Task: estimate the DFT-PBEsol result for BaSrBiSbO₆ (Cm).
Answer: V/N 15.1 Å³/atom

Task: estimate the DFT-r2SCAN result for tetragonal YNbO4 (I41/a) (+0.75% uniaxial strain along [001]).
Answer: lowest optical-branch frequency at the BZ center (negative for an imaginary mode) 107.5 cm-1, one-third of the trace of the high-frequency dielectric tensor 4.405, long-wavelength refractive index n_∞ averaged over polarisation directions 2.099 and signed birefringence (n_ε − n_ω) -0.062

Task: estimate the DFT-HSE06 result for MoPt₃ (I4/mmm) (remark: without LO-TO splitting).
Answer: highest Γ-point phonon frequency 190 cm-1

Task: estimate the DFT-r2SCAN result for BaScCuSe₃ (Cmcm) (on the lattice of BaScCuS3).
Answer: theoretical direct gap E_g,dir 1.012 eV

Q: What does DFT-PBEsol give for NaCaAt3 (P63/mmc)?
A: The lowest optical-branch frequency at the BZ center (negative for an imaginary mode) is -78.56 cm-1, the one-third of the trace of the high-frequency dielectric tensor is 4.206, the long-wavelength refractive index n_∞ averaged over polarisation directions is 2.051 and the signed birefringence (n_ε − n_ω) is -0.041.

Task: estimate the MACE-MPA-0 (machine-learned potential) result for SrCO3 (R3m).
Answer: bulk elastic modulus 52 GPa
When SrCO3 (strontianite (aragonite type), Pnma) is measured, the bulk modulus is 59 GPa (single crystal, 298 K, adiabatic, from single-crystal stiffnesses, Brillouin spectroscopy).

Task: estimate the DFT-HSE06 result for Ti₂PdAg (Fm3̄m).
Answer: V/N 16.9 Å³/atom

Task: estimate the DFT-r2SCAN result for Lu₂InSn₃O₆ (C2/m) (-2% biaxial strain in the (010) plane).
Answer: maximum first-shell O–neighbour separation r_max 2.253 Å and ε_⊥ (normal to the (010) plane) 1.770 %

Q: What does DFT-HSE06 give for tetragonal copper nitroprusside (FeCuC₅N₆O) (-2.4% biaxial strain in the (001) plane)?
A: The V/N is 19.1 Å³/atom.

Q: What does DFT-r2SCAN give for Ti₃RhZn₂ (P4mm)?
A: The E_f is -0.42 eV per atom.

Task: estimate the DFT-HSE06 result for Ti₄TaV₃C₄ (R3m).
Answer: DOS within ~0.4 eV of E_F 0.514 states/eV per atom

Task: estimate the DFT-r2SCAN result for dipotassium tellurate (I4/mmm).
Answer: E_f -1.54 eV per atom

Q: What does DFT-PBEsol give for MgSc₄Zr (P4/mmm)?
A: The E_f is 0.01 eV per atom.

Task: estimate the r2SCAN+SOC result for TaNb₂Mo₂Rh (I4mm) (at 8 GPa).
Answer: DOS within ~0.4 eV of E_F 0.626 states/eV per atom

Task: estimate the DFT-r2SCAN result for BaPbCdO₂Cl₂ (Cm).
Answer: effective mass of electrons 0.89 m₀

Task: estimate the DFT-r2SCAN result for WNbGe₂ (P6̄m2).
Answer: ab-plane ρ × λ 11.84 10⁻¹⁶ Ω m² and ρλ along the c-axis 11.11 10⁻¹⁶ Ω m²

Q: What does DFT-PBEsol give for K₄CdN₂ (R3̄m)?
A: The E_f is 0.24 eV per atom.

Q: What does CHGNet 0.3.0 (machine-learned potential) give for dicalcium cuprate (Immm) (+2% biaxial strain in the (100) plane, other dimensions held)?
A: The lowest optical-branch frequency at the BZ center (negative for an imaginary mode) is 113.6 cm-1.

Q: What does DFT-PBEsol give for Mn₂FePb (P4/mmm)?
A: The net spin moment is 1.98 Bohr magnetons per atom.

Task: estimate the rSCAN result for Nb₂W₂TiC₅ (P3m1).
Answer: V/N 10.9 Å³/atom

Q: What does PET-OMAD-S (machine-learned potential) give for In₂SiO₅ (Cmcm)?
A: The lowest optical-branch frequency at the BZ center (negative for an imaginary mode) is -184.3 cm-1.

Q: What does GW (G0W0 from PBEsol) give for InAlSb2 (P3m1) (-0.75% biaxial strain in the (0001) plane)?
A: The theoretical band-gap energy is 0.94 eV.

Task: estimate the DFT-r2SCAN result for enargite-type copper(I) tetrathiophosphate (+0.8% biaxial strain in the (001) plane).
Answer: maximum first-shell S–neighbour separation r_max 2.340 Å and ε_⊥ (normal to the (001) plane) -0.445 %

Task: estimate the DFT (LDA) result for V₄CrFe (P4/mmm).
Answer: DOS within ~0.2 eV of E_F 0.650 states/eV per atom

Task: estimate the DFT-HSE06 result for Ta₃Ru₄Cu (Pmmm) (+4.5% uniaxial strain along [001], other dimensions held).
Answer: lowest optical-branch frequency at the BZ center (negative for an imaginary mode) 83.45 cm-1

Task: estimate the DFT-PBEsol result for SrPtGe3 (I4mm) (remark: without LO-TO splitting).
Answer: highest Γ-point phonon frequency 231 cm-1

Task: estimate the evGW@r2SCAN result for Sc2GaN3 (C2/m).
Answer: theoretical band-gap energy 1.84 eV

Task: estimate the DFT-r2SCAN result for cadmium thioindate (I4̄2m) (+3% shear strain between [001] and [100]) (remark: without LO-TO splitting).
Answer: highest Γ-point phonon frequency 326 cm-1
As measured, unstrained CdIn2S4 (spinel, Fd-3m) has a highest zone-centre phonon of 366 cm⁻¹ (single crystal, Raman, A1g mode).

Task: estimate the DFT-HSE06 result for TiRhAs (F4̄3m) (-1% uniaxial strain along [111]).
Answer: V/N 16.4 Å³/atom
As measured, unstrained TiRhAs (Pnma) has a volume of 14.88 Å³/atom (diffraction).

Task: estimate the r2SCAN+rVV10 result for 3R-molybdenum(IV) telluride.
Answer: E_f -0.30 eV per atom
In the lab, MoTe2 (P21/m) shows a formation enthalpy of -84 kJ/mol, or -0.2902 eV/atom (powder, 298.15 K, quoted from O'Hare and Hope).

Task: estimate the DFT-HSE06 result for LaBiO₂Br₂ (P4mm) (on the lattice of LaBiO2Cl2).
Answer: theoretical band-gap energy 3.18 eV

Q: What does SCAN give for IrRhP₂S₂ (P2₁) (remark: doubtful: it includes the strain energy of another functional's geometry)?
A: The IrPS–RhPS mixing energy (P213 endmembers as reference) is -0.891 meV atom⁻¹.